LAK predicts that ZrGeO₄ (zirconium germanate) in Cm has a theoretical electronic band gap of 3.8 eV.
MS2 gives hexagonal tantalum diboride (+3.6% uniaxial strain along [11-20], other dimensions held) an electronic density of states near the Fermi level (within about 0.2 eV) of 0.341 states/eV per atom, an average Fermi velocity of 8.594 10⁵ m/s, an elastic strain energy of 21.73 meV/atom and an axial stress under uniaxial loading (tensile positive) of 20.19 GPa.
vdW-DF-C09 predicts that Zn2CuGaSe4 in Amm2 has an enthalpy of formation of -0.5 eV per atom.
DFT-r2SCAN gives In8P3Sb5 in P3m1 an average volume per atom of 32 Å3/atom.
DFT-PBEsol predicts that Ga5AlN3As3 in Cm (on the lattice of Ga5AlN3P3) has an electronic density of states near the Fermi level (within about 0.4 eV) of 0.053 states/eV per atom.
vdW-DF2 predicts that Sr₂CdGeN in P2₁/m (-3% biaxial strain in the (001) plane) has a theoretical electronic band gap of 0.0 eV.
DFT-r2SCAN predicts that Y2Al3Si2 in C2/m has an average volume per atom of 19 Å3/atom. When Y2Al3Si2 (C2/m) is measured, the volume is 19.11 Å³/atom (293 K, diffraction).
DFT-r2SCAN gives Ti₄NbMo₃Fe₄ in P2/m an average volume per atom of 15 Å3/atom.